Computed values

When InGaS3 [R3c] (-1.5% biaxial strain in the (0001) plane) is calculated with SCAN, the calculated smallest direct gap is 0.957 eV. Experimentally, unstrained InGaS3 (P61) has a band gap of 2.73 eV (imaging spectroscopic ellipsometry).
When rock-salt scandium nitride is calculated with MACE-MPA-0 (machine-learned potential) (remark: without LO-TO splitting), the highest zone-center phonon frequency is 288 cm-1. In the lab, ScN (Fm-3m) shows a highest zone-centre phonon of 340.7 cm⁻¹ (film, spectroscopic ellipsometry).
When CdMgTe$_2$ [P3m1] is calculated with PBEsol+D3(BJ), the calculated band gap is 1.3 eV.
When Ti$_2$ScKO$_6$ [P4/mmm] is calculated with PBE (remark: without LO-TO splitting), the highest zone-center phonon frequency is 808 cm-1.
When TaFe2B4 [Immm] is calculated with LAK, the net magnetic moment is 0.6 μB/atom.
When a sheet of BiSbS3 (+1.5% biaxial strain in its plane) is calculated with PBEsol+D3(BJ), the energy relative to the unstrained cell is 3.356 meV/atom and the mean in-plane stress, positive in tension is 1.440 N/m.
When ScTaO4 [Pc] (-2% biaxial strain in the (010) plane) is calculated with r²SCAN, the lattice constant a is 4.935 Å, the lattice constant b is 5.154 Å, the lattice constant c is 5.075 Å, the density is 7.554 g/cm³, the mean distance to the nearest neighbour is 1.997 Å and the shortest distance from Sc to its first shell of neighbours is 2.048 Å.
We ran MACE-MPA-0 (machine-learned potential) on Ge5SiN8 [Pm] (-1% uniaxial strain along [001]) and found that its energy relative to the unstrained cell is 0.598 meV/atom and its uniaxial stress, positive in tension is -1.601 GPa.
We ran PBEsol on Pd$_5$Ca [P6/mmm] (+2.25% shear strain between [11-20] and [0001]) and found that its density of states within about 0.2 eV of the Fermi level is 0.852 states/eV per atom, its energy relative to the unstrained cell is 1.629 meV/atom and its shear stress is 1.318 GPa.
We ran PBE on SnCs$_4$O$_4$ [C2/c] and found that its lowest optical phonon at the zone centre (negative if imaginary) is 28.50 cm⁻¹.
We ran PET-OMAD-S (machine-learned potential) on Al$_2$AsSb [P3m1] (-1% biaxial strain in the (0001) plane) and found that its energy relative to the unstrained cell is 1.917 meV/atom and its mean in-plane stress, positive in tension is -1.219 GPa.
When ZrGeSiO$_6$ [P2] is calculated with LDA (remark: doubtful), the hole mass (harmonic mean over directions) is 2.622 m_e.
We ran MACE-MPA-0 (machine-learned potential) on η2-CuAl [C2/m] (+1.5% uniaxial strain along [001]) and found that its volume is 14 Å³/atom. As measured, unstrained CuAl (C2/m) has a volume of 14.03 Å³/atom (diffraction).
We ran LDA on RbAuSe [Cmcm] (+4.5% biaxial strain in the (001) plane) and found that its volume is 31 Å³/atom. Experimentally, unstrained RbAuSe (Cmcm) has a volume of 31.76 Å³/atom (diffraction).
When Hf2TiO6 [P-3m1] (on the lattice of Hf2ZrO6) is calculated with PBEsol, the mean distance to the nearest neighbour is 2.147 Å and the mean distance from the Ti site to its 8 nearest neighbours is 2.139 Å.
We ran r²SCAN on VMoSSe₃ [No. 156] and found that its net magnetic moment is 0.2 μB/atom.
We ran r²SCAN on GeSi3O8 [P312] and found that its volume is 16 Å³/atom.
We ran MACE-MPA-0 (machine-learned potential) on Ag$_2$BaS$_2$ [P$\bar{3}$m1] (-1.5% biaxial strain in the (10-10) plane) and found that its volume is 24 Å³/atom. When unstrained Ag2BaS2 (P-3m1) is measured, the volume is 23.97 Å³/atom (diffraction).
We ran PET-MAD-S 1.6 (machine-learned potential) on copper indium diselenide (CuInSe$_2$) [P3m1] (remark: without LO-TO splitting) and found that its highest zone-center phonon frequency is 235 cm-1. Experimentally, CuInSe2 (I-42d) has a highest zone-centre phonon of 212 cm⁻¹ (unpolarised far-infrared reflectivity).
We ran r²SCAN on luzonite AlGa$_3$As$_4$ (at 2 GPa) and found that its lattice constant a is 5.622 Å, its density is 5.007 g/cm³, its mean distance to the nearest neighbour is 2.434 Å, its shortest distance from Ga to its first shell of neighbours is 2.435 Å, its longest distance from Ga to its first shell of neighbours is 2.435 Å and its change in volume is -2.524 %.
When In3AlO6 [R3] (-1.6% biaxial strain in the (0001) plane) is calculated with HSE06@PBE, the calculated smallest direct gap is 3.748 eV.
We ran rev-vdW-DF2 on CdGe$_2$I$_6$ [P$\bar{3}$m1] (+3% biaxial strain in the (0001) plane) and found that its strain normal to the (0001) plane is -2.205 %.
When scandium niobate (ScNbO$_4$) [P$\bar{4}$m2] is calculated with PBE, the lattice constant a is 3.516 Å, the lattice constant c is 5.266 Å, the density is 5.149 g/cm³, the mean distance to the nearest neighbour is 2.015 Å, the shortest distance from Nb to its first shell of neighbours is 1.974 Å and the longest distance from Nb to its first shell of neighbours is 1.974 Å.
When Sn$_4$Se$_5$S$_3$ [Cm] (+2% biaxial strain in the (010) plane) is calculated with PBEsol (remark: doubtful), the hole mass (harmonic mean over directions) is 0.691 m_e.
When BaCaHf2O6 [P4/mmm] is calculated with r²SCAN, the mean electron effective mass is 0.50 m_e.
We ran r²SCAN on FeTaSb [F$\bar{4}$3m] (on the lattice of VFeSb) and found that its largest spin moment on one atom is 0.000 μB.
When fcc aluminum is calculated with r2SCAN+D4, the density of states within about 0.2 eV of the Fermi level is 0.343 states/eV per atom and the mean Fermi velocity is 15.41 10⁵ m/s.
We ran PBE on SnSi$_5$ [P3m1] (-1% biaxial strain in the (0001) plane) (remark: without LO-TO splitting) and found that its highest zone-center phonon frequency is 480 cm-1.
When ZnTlGaO4 [R3m] (+1% uniaxial strain along [11-20]) is calculated with PET-OMAD-S (machine-learned potential), the energy relative to the unstrained cell is 0.446 meV/atom and the uniaxial stress, positive in tension is 1.174 GPa.
When Ga$_2$Cd$_3$O$_6$ [R3m] (+3% uniaxial strain along [11-20], other dimensions held) is calculated with PBE, the energy relative to the unstrained cell is 4.779 meV/atom and the uniaxial stress, positive in tension is 3.593 GPa.
We ran LDA on Co$_9$Mg$_5$P$_7$ [P$\bar{6}$] (+1% uniaxial strain along [0001]) and found that its calculated band gap is 0.0 eV.
We ran revPBE on bcc tantalum and found that its elastic constant C44 is 76.91 GPa. Measurements on Ta (Im-3m) find a C44 of 82 GPa (single crystal, 300 K).